Calculated properties

Ta2NiS5 (space group Cmcm), on the r2SCAN+rVV10 structure by HISS -> calculated band gap 0.65 eV; vs experiment: band gap = 0.3 eV (single crystal, 15 K, electronic Raman scattering)
ZrSnS3 (space group Pnma) by revPBE (remark: it relaxed far from the starting structure; without LO-TO splitting) -> highest zone-center phonon 315 cm⁻¹; vs experiment: highest zone-centre phonon = 331.5 cm⁻¹ (single crystal, 5 K, Raman)